S3Sc5SeSi (space group Cm), -3.6% biaxial strain in (010), no Poisson relaxation; hybrid DFT (HSE06); theoretical band-gap energy: 0.0 eV
BaYLiTe3 (space group P21/m); B1WC; theoretical band-gap energy: 1.6 eV
NaLiNb2Se4 (space group P-3m1); hybrid DFT (HSE06); theoretical band-gap energy: 1.0 eV
wurtzite InSb (space group P63mc), +2.25% shear strain between [11-20] and [0001]; DFT (r2SCAN) (remark: doubtful: the gap is so narrow that the bands may be crossed or inverted); theoretical band-gap energy: 0.1 eV; vs measured: unstrained InSb (F-43m): band gap = 0.17 eV (298 K)
HfO2 (space group Pbcn), +1.5% uniaxial strain along [001]; hybrid DFT (HSE06); theoretical band-gap energy: 6.3 eV; vs measured: unstrained HfO2 (phase not stated): band gap = 5.5 eV
niobium selenide (Nb2Se) (space group P4/nmm); GFN1-xTB (tight binding) (remark: doubtful: it relaxed to a cell whose proportions differ from the given one's by over 8%); theoretical band-gap energy: 0.0 eV
magnesium tin sulfide (Mg2SnS4) (space group I-42m), +1.2% equibiaxial strain in (100); B1WC; theoretical band-gap energy: 3.6 eV; vs measured: unstrained Mg2SnS4 (orthorhombic, Pnma): band gap = 2.05 eV (approximate)
BiS5Sc3Se (space group P2_1/m); DFT-PBEsol; theoretical band-gap energy: 1.3 eV
sodium actinium iron hydride (NaAcFeH6) (space group P3m1); hybrid DFT (HSE06); theoretical band-gap energy: 3.0 eV
Cd3S4Se4Zn5 (space group P3m1), under 2 GPa pressure; hybrid DFT (HSE06); theoretical band-gap energy: 1.8 eV
AgCuHfRb2Te4 (space group C222), under 3 GPa pressure; SCAN0; theoretical band-gap energy: 2.6 eV
lanthanum platinum arsenide (La2PtAs2) (space group P6_3/mmc), -1.5% equibiaxial strain in (0001); hybrid DFT (HSE06); theoretical band-gap energy: 0.0 eV
Bi3IO4 (space group P4/mmm); DFT (r2SCAN); theoretical band-gap energy: 1.7 eV
Cd5MgSe4Te2 (space group P3m1), +1.6% uniaxial strain along [11-20], other dimensions held; hybrid DFT (HSE06); theoretical band-gap energy: 1.0 eV
delafossite CoO2Pd, [1-100]–[0001] shear strain: +3.6%; vdW-DF-cx; theoretical band-gap energy: 0.0 eV; vs measured: unstrained CoO2Pd (R-3m): band gap = 0 eV (a metal, no gap)
BIr4Si (space group C2/m); r²SCAN+rVV10; theoretical band-gap energy: 0.0 eV
magnesium cadmium zinc selenide (MgCd4Zn3Se8) (space group P3m1), lattice parameters set to MgCd4Zn3S8 values; CAM-B3LYP; theoretical band-gap energy: 4.7 eV
wurtz-kesterite copper zinc silicon sulfide; hybrid DFT (HSE06); theoretical band-gap energy: 3.1 eV; vs measured: Cu2ZnSiS4 (orthorhombic, wurtzite-derived, Pmn21): band gap = 3.04 eV
TaMo2S3Se3 (space group Cm), +0.5% biaxial strain in the (001) plane; r²SCAN+D3(BJ); theoretical band-gap energy: 0.0 eV
lanthanum nickel platinum oxide (La2NiPtO6) (space group C2/m), ↑↑↓; hybrid DFT (HSE06); theoretical band-gap energy: 3.5 eV
intermetallic HfPd2Cu (space group Pmmn); DFT-PBEsol; theoretical band-gap energy: 0.0 eV
magnesium mercury zinc selenide (Mg3HgZn4Se8) (space group P3m1); DFT (r2SCAN); theoretical band-gap energy: 1.0 eV
yttrium bismuth antimonide (Y4BiSb3) (space group Cmmm), under 1 GPa pressure; hybrid DFT (HSE06); theoretical band-gap energy: 0.0 eV
Cu2GeHgS2Se2 (space group Fmm2); hybrid DFT (HSE06); theoretical band-gap energy: 0.9 eV